Relaxed structures from a DFT study of interstitial Na in Sb2S3 (Pnma)

They can include metastable forms and reference structures, such as a clean host or a free molecule. Learned potentials proposed many of the starting structures, and made any amorphous part.

A periodic cell (NaS72Sb48, charge +1), relaxed in r2SCAN+rVV10:
121
Lattice="0 11.4668 -11.2231 0 -11.4668 -11.2231 -11.522 0 -11.2231" pbc="T T T"
Sb -11.512 3.177 -29.625
Sb -9.631 -1.168 -28.076
S -7.7 1.441 -27.019
S -7.696 -2.296 -26.301
Sb -9.622 2.547 -25.74
S -9.596 -5.229 -25.55
S -9.605 6.26 -25.542
S -5.78 0.511 -24.254
S -9.628 0.518 -24.232
Sb -9.615 -3.214 -24.029
Sb -5.771 -3.19 -24.007
S -7.7 3.435 -23.485
S -11.52 7.175 -22.757
S -7.69 -4.283 -22.748
S -7.674 7.185 -22.748
Sb -11.503 -10.391 -22.5
Sb -3.87 1.076 -22.501
Sb -7.7 1.182 -22.478
Sb -9.57 -6.909 -21.659
Sb -9.609 4.558 -21.714
Sb -5.791 4.557 -21.662
S -1.922 -1.459 -21.392
S -9.551 -1.371 -21.397
S -5.745 -1.446 -21.382
S -9.619 10.02 -21.383
S -9.601 -9.201 -20.733
S -1.921 2.17 -20.743
S -9.601 2.298 -20.718
S -5.764 2.266 -20.733
Sb -3.834 -2.557 -20.117
Sb -7.655 -2.525 -20.104
Sb -7.707 8.941 -20.105
S -11.466 -6.326 -19.963
Sb -11.42 -2.311 -20.045
S -3.898 5.138 -19.963
S -7.688 -6.26 -19.946
S -3.849 -6.237 -19.949
S -11.512 5.229 -19.948
S -7.673 5.205 -19.945
S -7.662 -0.507 -18.581
S -3.83 -0.524 -18.605
S -0.013 -0.524 -18.606
S -7.7 10.96 -18.582
S -11.499 -0.378 -18.534
Sb -7.688 -8.286 -18.42
Sb -11.52 3.207 -18.44
Sb -7.673 3.18 -18.418
Sb -3.85 3.175 -18.4
S -1.922 -3.452 -17.833
S -9.598 -3.399 -17.829
S -5.765 -3.436 -17.841
S -9.6 8.032 -17.842
S -5.766 8.069 -17.832
S -5.778 -7.181 -17.161
S -1.921 -7.178 -17.16
S -9.586 4.285 -17.161
S -1.922 4.314 -17.191
S -9.602 -7.196 -17.137
S -5.762 4.271 -17.136
Sb -5.732 -1.169 -16.851
Sb -9.553 -1.154 -16.792
Sb -1.921 -1.18 -16.849
Sb -5.809 10.313 -16.793
Sb -11.512 -4.555 -16.066
Sb -7.676 -4.563 -16.07
Sb -3.841 -4.574 -16.091
Sb -0.002 -4.574 -16.093
Sb -7.69 6.904 -16.071
Sb -3.853 6.914 -16.067
S -3.851 -10.025 -15.807
S -11.514 1.442 -15.806
S -7.664 1.441 -15.795
S -3.829 1.446 -15.794
S -0.016 1.447 -15.795
S -7.667 -2.297 -15.076
S -3.838 -2.314 -15.093
S -0.003 -2.314 -15.093
S -3.839 9.188 -15.08
Sb -5.788 -8.934 -14.562
Sb -9.579 2.531 -14.559
Sb -1.923 -8.945 -14.55
Sb -5.745 2.546 -14.514
Sb -1.923 2.544 -14.527
S -5.768 -5.23 -14.326
S -1.921 -5.227 -14.341
S -5.761 6.261 -14.32
S -1.923 6.261 -14.332
S -1.923 -10.99 -13.033
S -9.587 0.51 -13.03
S -5.739 0.517 -13.008
S -1.923 0.529 -13.005
Sb -9.595 -3.19 -12.785
Sb -5.749 -3.214 -12.805
Sb -1.922 -3.198 -12.834
Sb -1.923 8.272 -12.787
S -3.838 -8.1 -12.267
S -0.005 -8.101 -12.267
S -7.665 3.434 -12.261
S -3.836 3.453 -12.235
S -0.006 3.453 -12.236
S -3.815 -4.321 -11.549
S -0.025 -4.32 -11.55
S -3.846 7.174 -11.533
Sb -7.672 1.181 -11.254
Sb -3.835 1.181 -11.259
Sb -0.015 1.181 -11.259
Sb -1.921 -7.179 -10.718
Sb -5.751 4.556 -10.491
Sb -1.918 4.564 -10.466
S -5.812 -1.371 -10.172
S -1.92 -1.405 -10.143
S -5.764 2.297 -9.494
S -1.922 2.302 -9.476
Na -1.922 -4.519 -9.226
Sb -0.007 8.91 -8.894
Sb -3.944 -2.311 -8.819
S -3.864 -0.374 -7.313
Sb -3.841 3.207 -7.217
S -1.921 -3.402 -6.581
Sb -1.922 -1.153 -5.549
S -0.004 -2.28 -3.857

A periodic cell (NaS72Sb48, charge -1), relaxed in r2SCAN+rVV10:
121
Lattice="0 11.4668 -11.2231 0 -11.4668 -11.2231 -11.522 0 -11.2231" pbc="T T T"
S -11.488 -0.515 -29.834
Sb -11.479 3.136 -29.514
Sb -9.539 -1.178 -28.035
S -7.691 1.4 -26.926
S -11.492 -2.27 -26.318
S -7.706 -2.32 -26.273
Sb -5.778 2.41 -25.665
S -9.606 -5.246 -25.552
Sb -9.583 2.501 -25.6
S -9.581 6.204 -25.584
S -9.646 0.434 -24.154
Sb -9.537 -3.208 -24.07
Sb -5.748 -3.228 -24.039
S -5.811 0.506 -24.045
S -7.893 3.332 -23.472
S -11.519 3.475 -23.352
S -11.51 -4.313 -22.786
S -7.661 -4.323 -22.778
Sb -7.826 1.124 -22.406
Sb -4.006 1.279 -22.136
Sb -9.744 4.5 -21.74
Sb -9.541 -6.888 -21.559
S -9.53 -1.466 -21.432
S -5.75 -1.492 -21.38
S -1.926 -1.454 -21.39
S -9.674 10.055 -21.432
Sb -5.728 5.786 -20.855
S -9.548 -9.176 -20.656
S -1.946 2.298 -20.583
S -9.584 2.35 -20.577
S -5.691 2.419 -20.525
Sb -7.787 8.977 -20.162
Sb -7.668 -2.558 -20.104
Sb -3.835 -2.571 -20.12
S -11.486 -6.299 -19.863
S -7.645 -6.25 -19.869
S -3.867 -6.277 -19.887
S -3.666 5.329 -19.519
S -7.787 5.504 -19.511
S -7.725 -0.514 -18.622
S -3.82 -0.516 -18.621
S -7.683 10.984 -18.634
Sb -3.978 3.028 -18.549
Sb -7.659 -8.278 -18.362
Sb -7.707 3.226 -18.421
S -5.765 -3.399 -17.879
S -1.875 -3.404 -17.85
S -5.778 8.074 -17.851
S -9.62 -3.446 -17.834
S -9.585 8.049 -17.824
S -9.543 -7.201 -17.08
S -5.757 -7.183 -17.061
S -1.955 -7.186 -17.091
S -5.757 4.137 -17.064
S -9.676 4.249 -17.099
S -1.817 4.185 -17.049
Sb -5.649 10.387 -16.963
Sb -9.716 -1.137 -16.934
Sb -5.738 -1.146 -16.894
Sb -1.855 -1.125 -16.871
Sb -7.796 -4.534 -16.171
Sb -3.875 6.919 -16.157
Sb -3.746 -4.501 -16.134
Sb -7.69 6.915 -16.102
Sb -0.006 -4.566 -16.031
S -11.504 1.415 -15.804
S -7.713 1.405 -15.769
S -0.013 1.371 -15.754
S -3.85 -10.07 -15.662
S -3.826 1.387 -15.726
S -3.823 -2.229 -15.151
S -7.692 -2.295 -15.072
S -3.85 9.18 -15.141
S -11.514 -2.353 -15.046
Sb -1.899 2.621 -14.688
Sb -9.639 2.542 -14.616
S -5.719 -5.039 -14.467
Sb -5.774 2.533 -14.532
S -5.764 6.243 -14.35
S -1.977 6.241 -14.361
Sb -1.962 -8.98 -14.322
S -1.928 -5.129 -14.316
Sb -9.689 -3.211 -12.952
Sb -5.885 -2.997 -13.025
S -5.803 0.51 -12.99
S -9.647 0.561 -12.966
S -1.918 0.606 -12.962
S -1.877 -11.029 -12.93
Sb -1.938 8.251 -12.84
Sb -1.806 -3.005 -12.727
Na -5.818 -6.543 -12.389
S -3.688 -8.117 -12.226
S -3.881 3.441 -12.199
S -7.684 3.457 -12.193
S -0.034 -8.002 -12.117
S -7.644 -4.223 -11.661
S -3.806 -4.168 -11.62
S -0.026 7.161 -11.578
S -3.841 7.143 -11.535
Sb -0.045 -10.362 -11.284
Sb -0.182 1.098 -11.162
Sb -7.754 1.21 -11.185
Sb -3.933 1.157 -11.247
Sb -5.742 4.527 -10.512
Sb -1.818 -6.96 -10.449
S -1.705 -1.396 -10.372
Sb -1.968 4.573 -10.387
S -5.85 -1.459 -10.169
S -5.769 2.282 -9.472
S -1.983 2.267 -9.46
Sb -4.26 -3.116 -9.244
Sb -0.004 -2.555 -9.087
Sb -0.017 8.937 -8.912
S -0.062 5.192 -8.679
S -0.023 -0.542 -7.459
S -3.819 -0.539 -7.387
Sb -0.06 3.148 -7.129
Sb -3.866 3.188 -7.109
S -1.91 -3.465 -6.595
Sb -2.014 -1.141 -5.724
Sb -0.125 -4.576 -4.913

A periodic cell (NaS72Sb48, atomic moments summing to 0.5 μB), relaxed in r2SCAN+rVV10:
121
Lattice="0 11.4668 -11.2231 0 -11.4668 -11.2231 -11.522 0 -11.2231" pbc="T T T"
S -11.491 -0.55 -29.758
Sb -11.509 3.171 -29.593
Sb -9.617 -1.215 -28.016
S -7.684 1.456 -26.993
S -11.514 -2.325 -26.263
S -7.742 -2.365 -26.125
Sb -9.607 2.545 -25.685
S -9.612 6.288 -25.52
S -9.659 -5.278 -25.442
S -9.614 0.5 -24.226
S -5.77 0.515 -24.226
Sb -9.605 -3.232 -24.012
Sb -5.76 -3.189 -23.954
S -7.699 3.444 -23.473
S -11.518 3.47 -23.451
S -7.676 -4.273 -22.698
S -11.49 7.188 -22.69
S -7.681 7.216 -22.729
Sb -11.508 -10.375 -22.488
Sb -3.862 1.097 -22.48
Sb -7.714 1.194 -22.455
Sb -9.617 4.542 -21.727
Sb -9.571 -6.881 -21.612
Sb -5.783 4.588 -21.607
S -9.444 -1.326 -21.4
S -1.897 -1.45 -21.324
S -5.714 -1.437 -21.334
S -9.638 10.053 -21.349
S -9.598 -9.189 -20.721
S -1.916 2.183 -20.714
S -9.581 2.306 -20.682
S -5.758 2.283 -20.711
Sb -11.374 -2.277 -20.176
Sb -7.671 8.971 -20.15
Sb -3.811 -2.556 -20.054
Sb -7.619 -2.51 -20.065
Sb -11.506 8.901 -20.091
S -11.475 -6.318 -19.925
S -7.678 -6.261 -19.908
S -3.845 -6.256 -19.932
S -11.52 5.21 -19.943
S -7.668 5.231 -19.92
S -3.895 5.162 -19.922
S -7.656 -0.496 -18.543
S -3.808 -0.521 -18.55
S -11.497 -0.409 -18.532
S -7.668 10.924 -18.515
Sb -7.684 -8.29 -18.376
Sb -7.68 3.189 -18.424
Sb -3.847 3.177 -18.37
S -1.908 -3.454 -17.78
S -9.577 -3.421 -17.763
S -5.758 -3.416 -17.807
S -9.559 7.988 -17.76
S -5.813 7.979 -17.612
S -9.601 4.28 -17.16
S -1.912 4.323 -17.168
S -9.595 -7.186 -17.111
S -5.766 -7.184 -17.136
S -1.929 -7.191 -17.149
S -5.759 4.283 -17.114
Sb -5.721 -1.163 -16.798
Sb -1.897 -1.191 -16.79
Sb -9.578 -1.15 -16.791
Sb -5.812 10.29 -16.708
Sb -7.706 -4.533 -16.075
Sb -3.81 -4.583 -16.008
Sb -0.001 -4.612 -15.99
Sb -7.663 6.87 -15.98
Sb -3.865 6.893 -15.988
S -3.849 -10.035 -15.787
S -7.676 1.458 -15.776
S -3.823 1.476 -15.771
S -0.009 1.463 -15.769
S -7.66 -2.287 -15.035
S -3.838 -2.303 -15.048
S -3.807 9.172 -15.007
Sb -9.597 2.55 -14.556
Sb -1.925 -8.953 -14.522
Sb -5.77 -8.933 -14.533
Sb -5.758 2.578 -14.505
Sb -1.908 2.588 -14.526
S -5.758 -5.235 -14.285
S -1.936 -5.208 -14.267
S -1.88 6.257 -14.254
S -5.734 6.23 -14.215
S -1.923 -10.997 -13.01
S -9.603 0.527 -13.021
S -5.75 0.539 -13.013
S -1.923 0.561 -13.006
Sb -5.753 -3.202 -12.838
Sb -9.599 -3.174 -12.748
Sb -1.895 -3.141 -12.679
Sb -1.909 8.274 -12.739
S -7.674 3.471 -12.259
S -3.825 -8.085 -12.24
S -0.011 -8.077 -12.239
S -3.848 3.453 -12.22
S -0.061 -4.351 -11.47
S -3.838 -4.259 -11.486
S -3.81 7.185 -11.467
Sb -0.062 1.135 -11.252
Sb -7.688 1.221 -11.259
Sb -3.865 1.18 -11.246
Sb -1.909 -7.151 -10.675
Sb -5.742 4.571 -10.478
Sb -1.901 4.563 -10.471
S -1.647 -1.325 -10.305
S -5.922 -1.27 -10.247
S -5.77 2.3 -9.501
S -1.924 2.291 -9.487
Na -1.942 -4.445 -9.163
Sb -4.216 -2.387 -8.869
S -3.995 -0.499 -7.278
Sb -3.844 3.193 -7.196
Sb -0.004 3.188 -7.208
S -1.973 -3.45 -6.552
Sb -1.932 -1.199 -5.571
Sb -0.019 -4.547 -4.809
S 0.001 1.443 -4.57
S -0.029 -2.258 -3.86

A periodic cell (NaS36Sb24, charge +1), relaxed in r2SCAN+rVV10 with forces of up to 0.11 eV/Å left:
61
Lattice="0 0 -11.2231 0 -11.4668 0 -11.522 0 0" pbc="T T T"
Sb -11.517 -10.327 -11.116
Sb -7.709 -10.33 -11.125
Sb -3.855 -10.5 -11.048
Sb -9.592 -6.949 -10.406
Sb -5.762 -6.982 -10.295
Sb -1.913 -6.98 -10.293
S -5.775 -1.488 -10.186
S -1.944 -1.493 -10.19
S -9.62 -1.44 -10.192
S -9.602 -9.207 -9.407
S -5.789 -9.248 -9.327
S -1.891 -9.243 -9.322
Sb -7.706 -2.541 -8.922
Sb -0.006 -2.543 -8.925
Sb -3.858 -2.552 -8.846
S -11.499 -6.27 -8.625
S -7.694 -6.272 -8.619
S -3.84 -6.276 -8.597
S -7.683 -0.494 -7.434
S -3.849 -0.492 -7.43
S -0.021 -0.493 -7.438
Sb -11.499 -8.273 -7.064
Sb -7.665 -8.279 -7.063
Sb -3.819 -8.307 -7.049
S -9.603 -3.353 -6.664
S -5.748 -3.37 -6.667
S -1.932 -3.369 -6.662
S -9.578 -7.175 -5.801
S -5.737 -7.194 -5.812
S -1.901 -7.186 -5.815
Sb -9.61 -1.08 -5.661
Sb -5.791 -1.093 -5.652
Sb -1.913 -1.084 -5.662
Sb -3.847 -4.382 -5.037
Sb -11.463 -4.482 -4.933
Sb -7.744 -4.49 -4.932
S -7.695 -10.056 -4.451
S -3.862 -10.103 -4.516
S -0.024 -10.056 -4.45
S -11.504 -2.209 -3.951
S -7.706 -2.21 -3.958
S -3.846 -2.192 -3.931
Sb -5.777 -9.051 -3.19
Sb -1.94 -9.06 -3.185
S -9.592 -5.14 -3.163
S -5.87 -5.048 -3.204
S -1.806 -5.049 -3.204
Sb -9.619 -8.94 -3.133
Na -3.837 -6.292 -2.267
S -9.611 -10.985 -1.673
S -5.747 -11.034 -1.65
S -1.948 -11.039 -1.646
Sb -9.579 -3.159 -1.569
Sb -5.784 -3.11 -1.574
Sb -1.857 -3.106 -1.582
S -7.674 -8.081 -0.935
S -0.011 -8.079 -0.931
S -3.844 -8.236 -0.715
S -3.816 -4.282 -0.407
S -11.486 -4.279 -0.332
S -7.667 -4.282 -0.325

A periodic cell (NaS36Sb24, charge +1), relaxed in r2SCAN+rVV10:
61
Lattice="0 0 -11.2231 0 -11.4668 0 -11.522 0 0" pbc="T T T"
Sb -11.519 -10.337 -11.153
Sb -3.796 -10.332 -11.153
Sb -7.658 -10.387 -11.081
Sb -9.581 -6.945 -10.396
Sb -5.74 -6.944 -10.4
Sb -1.897 -6.943 -10.433
S -9.648 -1.498 -10.243
S -5.831 -1.503 -10.237
S -1.976 -1.463 -10.241
S -9.61 -9.211 -9.403
S -5.732 -9.214 -9.411
S -1.91 -9.203 -9.43
Sb -3.883 -2.565 -8.968
Sb -0.064 -2.559 -8.973
Sb -7.739 -2.576 -8.934
S -7.667 -6.276 -8.677
S -3.815 -6.274 -8.672
S -0.007 -6.27 -8.669
S -7.742 -0.521 -7.485
S -3.9 -0.515 -7.488
S -0.047 -0.517 -7.487
Sb -11.497 -8.28 -7.129
Sb -7.656 -8.299 -7.127
Sb -3.819 -8.279 -7.125
S -9.641 -3.398 -6.709
S -5.816 -3.395 -6.712
S -1.963 -3.405 -6.721
S -9.557 -7.19 -5.874
S -5.752 -7.188 -5.874
S -1.895 -7.211 -5.851
Sb -2.004 -1.152 -5.703
Sb -9.698 -1.107 -5.72
Sb -5.825 -1.107 -5.724
Sb -7.756 -4.352 -5.104
Sb -3.861 -4.528 -4.934
Sb -0.104 -4.525 -4.949
S -7.699 -10.136 -4.559
S -3.834 -10.107 -4.512
S -0.037 -10.109 -4.524
S -7.728 -2.187 -3.978
S -3.876 -2.242 -3.99
S -0.063 -2.246 -3.986
Sb -9.668 -9.169 -3.224
Sb -5.729 -9.156 -3.222
Sb -1.935 -8.966 -3.182
S -1.959 -5.178 -3.189
S -9.727 -5.086 -3.229
S -5.701 -5.1 -3.209
Na -7.721 -6.782 -3.101
S -9.591 -11.082 -1.668
S -5.769 -11.079 -1.665
S -1.911 -11 -1.706
Sb -9.636 -3.163 -1.61
Sb -5.769 -3.173 -1.595
Sb -1.94 -3.181 -1.62
S -11.509 -8.095 -0.983
S -3.835 -8.095 -0.991
S -7.673 -8.115 -0.826
S -7.699 -4.381 -0.464
S -3.84 -4.299 -0.357
S -0.025 -4.304 -0.374

A periodic cell (NaS36Sb24, charge +1), relaxed in HSE06:
61
Lattice="0 0 -11.2231 0 -11.4668 0 -11.522 0 0" pbc="T T T"
Sb -1.918 -7.19 -10.736
Sb -9.569 -6.921 -10.458
Sb -5.78 -6.923 -10.461
S -9.572 -1.378 -10.15
S -5.816 -1.383 -10.146
S -1.932 -1.429 -10.137
S -1.917 -9.278 -9.533
S -9.592 -9.192 -9.542
S -5.773 -9.191 -9.541
Na -1.921 -4.528 -9.229
S -11.435 -6.323 -8.771
S -7.678 -6.281 -8.756
S -3.916 -6.331 -8.774
Sb -7.694 -2.494 -8.839
Sb -11.438 -2.299 -8.809
Sb -3.947 -2.312 -8.806
S -7.689 -0.518 -7.316
S -11.513 -0.415 -7.269
S -3.861 -0.421 -7.273
Sb -7.661 -8.265 -7.197
Sb -3.831 -8.255 -7.208
Sb -11.488 -8.247 -7.207
S -9.598 -3.374 -6.593
S -5.758 -3.372 -6.599
S -1.915 -3.394 -6.556
S -1.899 -7.14 -5.999
S -9.562 -7.191 -5.933
S -5.752 -7.194 -5.938
Sb -9.583 -1.158 -5.559
Sb -5.791 -1.157 -5.565
Sb -1.927 -1.169 -5.517
Sb -11.51 -4.539 -4.865
Sb -3.83 -4.54 -4.859
Sb -7.671 -4.534 -4.828
S -7.697 -10.022 -4.568
S -3.854 -10.015 -4.587
S -0.021 -10.014 -4.584
S -3.836 -2.296 -3.87
S -0.005 -2.297 -3.87
S -7.678 -2.291 -3.842
Sb -9.613 -8.963 -3.313
Sb -5.783 -8.965 -3.313
Sb -1.937 -8.974 -3.326
S -9.586 -5.171 -3.123
S -5.756 -5.172 -3.118
S -1.911 -5.184 -3.149
S -9.619 -10.955 -1.802
S -5.753 -10.954 -1.798
S -1.93 -10.97 -1.798
Sb -9.586 -3.217 -1.561
Sb -5.74 -3.215 -1.559
Sb -1.9 -3.216 -1.601
S -7.685 -8.057 -1.061
S -3.829 -8.099 -1.031
S -0.016 -8.101 -1.039
S -7.661 -4.267 -0.305
S -3.797 -4.323 -0.349
S 0 -4.323 -0.349
Sb -3.872 -10.373 -0.068
Sb -0.001 -10.375 -0.075
Sb -7.698 -10.262 -0.028

A periodic cell (NaS36Sb24, net moment 1 μB), relaxed in HSE06:
61
Lattice="0 0 -11.2231 0 -11.4668 0 -11.522 0 0" pbc="T T T"
Sb -1.884 -7.157 -10.768
Sb -9.583 -6.918 -10.494
Sb -5.77 -6.888 -10.468
S -5.86 -1.25 -10.276
S -1.708 -1.352 -10.23
S -9.496 -1.309 -10.195
S -1.929 -9.265 -9.568
S -5.776 -9.172 -9.578
S -9.586 -9.176 -9.548
Na -1.945 -4.466 -9.167
Sb -11.38 -2.279 -8.958
Sb -7.591 -2.446 -8.936
S -11.457 -6.334 -8.796
S -7.673 -6.274 -8.774
S -3.919 -6.325 -8.778
Sb -4.22 -2.392 -8.845
S -7.619 -0.555 -7.287
S -11.454 -0.472 -7.267
S -3.98 -0.524 -7.268
Sb -11.495 -8.263 -7.237
Sb -7.671 -8.266 -7.223
Sb -3.841 -8.261 -7.224
S -1.942 -3.454 -6.552
S -9.523 -3.454 -6.526
S -5.792 -3.481 -6.389
S -9.573 -7.191 -5.971
S -5.754 -7.191 -5.953
S -1.904 -7.153 -6.024
Sb -9.565 -1.211 -5.582
Sb -1.901 -1.235 -5.566
Sb -5.761 -1.193 -5.495
Sb -11.514 -4.564 -4.793
Sb -7.667 -4.554 -4.801
Sb -3.823 -4.571 -4.768
S -7.702 -9.992 -4.588
S -3.858 -10.001 -4.602
S -0.025 -10.01 -4.603
S -0.013 -2.276 -3.896
S -3.791 -2.306 -3.817
S -7.709 -2.365 -3.698
Sb -1.93 -8.961 -3.342
Sb -9.623 -8.949 -3.326
Sb -5.785 -8.93 -3.343
S -1.868 -5.17 -3.055
S -9.662 -5.199 -3.045
S -5.714 -5.227 -3.039
S -1.942 -10.962 -1.818
S -9.633 -10.944 -1.832
S -5.768 -10.92 -1.828
Sb -9.585 -3.214 -1.562
Sb -5.731 -3.208 -1.6
Sb -1.86 -3.173 -1.484
S -3.827 -8.079 -1.058
S -0.019 -8.09 -1.058
S -7.702 -8.019 -1.096
S -3.785 -4.268 -0.288
S -7.652 -4.23 -0.297
S -0.002 -4.328 -0.249
Sb -0.082 -10.419 -0.078
Sb -3.921 -10.34 -0.077
Sb -7.751 -10.233 -0.074

A periodic cell (NaS36Sb24, charge -1), relaxed in HSE06:
61
Lattice="0 0 -11.2231 0 -11.4668 0 -11.522 0 0" pbc="T T T"
Sb -0.155 -10.481 -11.123
Sb -7.81 -10.312 -11.131
Sb -4.009 -10.18 -10.888
Sb -9.642 -7.021 -10.439
Sb -1.807 -6.992 -10.396
S -1.659 -1.4 -10.376
S -5.833 -1.57 -10.155
S -9.573 -1.479 -10.246
Sb -5.639 -5.786 -9.615
S -1.921 -9.208 -9.359
S -9.47 -9.15 -9.329
S -5.611 -9.081 -9.22
Sb -4.261 -3.214 -9.227
Sb -11.518 -2.557 -9.102
Sb -7.754 -2.544 -8.924
S -11.476 -6.344 -8.651
S -3.635 -6.222 -8.253
S -7.658 -6.006 -8.228
S -11.472 -0.605 -7.444
S -7.706 -0.554 -7.424
S -3.755 -0.543 -7.393
Sb -3.908 -8.497 -7.229
Sb -7.613 -8.255 -7.115
Sb -11.472 -8.325 -7
S -5.727 -3.377 -6.702
S -9.569 -3.466 -6.59
S -1.821 -3.451 -6.609
S -5.661 -7.43 -5.756
S -9.528 -7.25 -5.803
S -1.771 -7.296 -5.775
Sb -5.597 -1.108 -5.799
Sb -1.949 -1.143 -5.755
Sb -9.638 -1.186 -5.701
Sb -7.753 -4.542 -4.976
Sb -3.72 -4.515 -5.005
Sb -0.064 -4.586 -4.892
S -11.472 -10.157 -4.504
S -3.777 -10.164 -4.362
S -7.678 -10.141 -4.445
S -3.797 -2.265 -4.019
S -11.439 -2.363 -3.859
S -7.663 -2.362 -3.851
S -5.658 -5.05 -3.283
Sb -9.575 -9.055 -3.21
Sb -5.737 -9.133 -3.195
Sb -1.868 -9.02 -3.195
S -9.536 -5.274 -3.18
S -1.933 -5.139 -3.158
Sb -9.553 -3.248 -1.78
Sb -5.804 -3.063 -1.822
S -9.62 -11.017 -1.622
S -5.782 -10.989 -1.555
S -1.816 -10.986 -1.649
Sb -1.761 -3.086 -1.61
Na -5.756 -6.562 -1.196
S -7.837 -8.151 -0.992
S -3.648 -8.152 -0.963
S -11.486 -8 -0.77
S -7.565 -4.269 -0.481
S -11.479 -4.344 -0.423
S -3.756 -4.197 -0.426

A periodic cell (NaS36Sb24, charge +1), relaxed in DD-RSH-CAM:
61
Lattice="0 0 -11.2231 0 -11.4668 0 -11.522 0 0" pbc="T T T"
Sb -1.918 -7.187 -10.733
Sb -9.57 -6.919 -10.461
Sb -5.78 -6.922 -10.464
S -9.571 -1.377 -10.154
S -5.817 -1.382 -10.15
S -1.933 -1.427 -10.141
S -1.917 -9.282 -9.533
S -9.593 -9.193 -9.541
S -5.772 -9.193 -9.54
Na -1.921 -4.529 -9.226
S -11.437 -6.32 -8.77
S -7.678 -6.278 -8.755
S -3.914 -6.328 -8.773
Sb -7.695 -2.497 -8.84
Sb -11.438 -2.3 -8.81
Sb -3.949 -2.313 -8.806
S -7.69 -0.517 -7.317
S -11.514 -0.413 -7.269
S -3.861 -0.419 -7.273
Sb -7.66 -8.267 -7.197
Sb -3.829 -8.256 -7.206
Sb -11.488 -8.248 -7.205
S -9.598 -3.376 -6.595
S -5.758 -3.374 -6.601
S -1.915 -3.396 -6.557
S -1.898 -7.138 -5.995
S -9.561 -7.189 -5.929
S -5.751 -7.192 -5.935
Sb -9.583 -1.157 -5.557
Sb -5.792 -1.156 -5.563
Sb -1.927 -1.167 -5.515
Sb -11.51 -4.54 -4.866
Sb -3.83 -4.542 -4.86
Sb -7.67 -4.535 -4.829
S -7.698 -10.023 -4.573
S -3.855 -10.016 -4.591
S -0.022 -10.015 -4.589
S -3.837 -2.294 -3.868
S -0.005 -2.295 -3.868
S -7.678 -2.288 -3.84
Sb -9.613 -8.962 -3.314
Sb -5.784 -8.963 -3.314
Sb -1.937 -8.972 -3.326
S -9.585 -5.173 -3.122
S -5.755 -5.173 -3.117
S -1.911 -5.185 -3.148
S -9.618 -10.959 -1.805
S -5.755 -10.958 -1.801
S -1.93 -10.974 -1.8
Sb -9.585 -3.215 -1.558
Sb -5.739 -3.213 -1.557
Sb -1.899 -3.214 -1.599
S -7.685 -8.055 -1.062
S -3.831 -8.098 -1.033
S -0.015 -8.1 -1.042
S -7.66 -4.269 -0.301
S -3.796 -4.326 -0.345
S 0.001 -4.326 -0.345
Sb -3.872 -10.375 -0.067
Sb -0.001 -10.377 -0.075
Sb -7.698 -10.265 -0.029

A periodic cell (NaS36Sb24, net moment 1 μB), relaxed in DD-RSH-CAM:
61
Lattice="0 0 -11.2231 0 -11.4668 0 -11.522 0 0" pbc="T T T"
Sb -1.885 -7.155 -10.764
Sb -9.584 -6.918 -10.497
Sb -5.77 -6.887 -10.471
S -5.853 -1.25 -10.278
S -1.732 -1.354 -10.219
S -9.502 -1.309 -10.2
S -1.929 -9.268 -9.567
S -5.776 -9.173 -9.577
S -9.588 -9.178 -9.547
Na -1.945 -4.472 -9.161
Sb -11.385 -2.28 -8.957
Sb -7.585 -2.455 -8.937
S -11.459 -6.33 -8.795
S -7.674 -6.27 -8.773
S -3.918 -6.32 -8.777
Sb -4.213 -2.395 -8.842
S -7.619 -0.556 -7.289
S -11.457 -0.471 -7.268
S -3.975 -0.522 -7.27
Sb -11.495 -8.263 -7.234
Sb -7.67 -8.267 -7.222
Sb -3.839 -8.261 -7.221
S -1.941 -3.456 -6.552
S -9.523 -3.456 -6.529
S -5.787 -3.482 -6.397
S -9.572 -7.187 -5.967
S -5.753 -7.187 -5.95
S -1.903 -7.149 -6.019
Sb -9.564 -1.21 -5.581
Sb -1.902 -1.233 -5.563
Sb -5.762 -1.192 -5.495
Sb -11.512 -4.566 -4.797
Sb -7.666 -4.557 -4.801
Sb -3.823 -4.573 -4.77
S -7.704 -9.994 -4.593
S -3.86 -10.002 -4.607
S -0.026 -10.011 -4.608
S -0.011 -2.276 -3.896
S -3.792 -2.304 -3.816
S -7.707 -2.362 -3.7
Sb -1.932 -8.959 -3.342
Sb -9.624 -8.946 -3.327
Sb -5.787 -8.928 -3.346
S -1.867 -5.17 -3.054
S -9.657 -5.199 -3.044
S -5.714 -5.227 -3.037
S -1.942 -10.967 -1.821
S -9.632 -10.947 -1.835
S -5.77 -10.924 -1.831
Sb -9.584 -3.209 -1.56
Sb -5.729 -3.204 -1.598
Sb -1.86 -3.17 -1.483
S -3.83 -8.077 -1.06
S -0.018 -8.089 -1.062
S -7.702 -8.018 -1.096
S -3.784 -4.268 -0.282
S -7.649 -4.23 -0.292
S -0.003 -4.325 -0.244
Sb -0.08 -10.422 -0.079
Sb -3.922 -10.342 -0.077
Sb -7.749 -10.237 -0.074
